Computed values

formula	symmetry	observed	functional	result
alpha-ferric oxide	-	C33 = 299.2 GPa (single crystal, 298 K, ultrasonic), C44 = 85.3 GPa (hematite, single crystal, natural crystal, slightly imperfect), C66 = 93.5 GPa (hematite, single crystal)	PBE0	elastic constant C33 329 GPa; elastic constant C44 88.3 GPa; elastic constant C66 97.4 GPa
Cs2HgSn3S8	P212121	a = 7.667, b = 12.341, c = 17.901 Å (293 K, diffraction, on the paper's own axes)	r²SCAN	lattice constant a 7.783 Å; lattice constant b 12.757 Å; lattice constant c 18.103 Å
Ca2InNbO6	P21/c	-	r²SCAN	electronic permittivity 4.39
Ni2MnGa	Fm-3m	saturation moment per atom = 1.05 μB	rev-vdW-DF2	net moment 1.01 μB per atom